Simulation summary

compound & space group & case & method & remark & result & measured \\
\hline
AlTa3C2 MAX phase & - & [1-100] axis strained uniaxially by -2% & PET-MAD-S 1.6 (machine-learned potential) & - & atomic volume 13.1 Å^3/atom & unstrained AlTa3C2 (P63/mmc): volume 13.18 Å³/atom (293 K, diffraction) \\
In4PO4I & C2/m & - & r2SCAN meta-GGA & - & atomic volume 18.9 Å^3/atom & - \\
B1 AgBr & - & - & PBE+D3 & without LO-TO splitting & highest Γ-point phonon frequency 74 cm⁻¹ & highest zone-centre phonon 85 cm⁻¹ (25 K, far-infrared reflection) \\
Zn2MgSe3 & Imm2 & - & RPBE & - & hole effective mass (harmonic mean over directions) 0.329 m₀ & - \\
VRb2Ge3O9 & P6_3/m & - & PBE+U & - & lattice constant a 7.132 Å; unit cell dimension c 10.45 Å & - \\
BiSbTe3 & - & sheet & HSE06@PBE & - & electron affinity χ 4.08 eV & - \\
wurtzite GaSb & P63mc & -2.4% uniaxial strain along [11-20] & SevenNet-l3i5 (machine-learned potential) & - & atomic volume 29.4 Å^3/atom & - \\
Bi2Te3 & - & 2D slab, in-plane εxx = εyy = -1% & DFT (PBE) & - & electron affinity χ 4.36 eV & - \\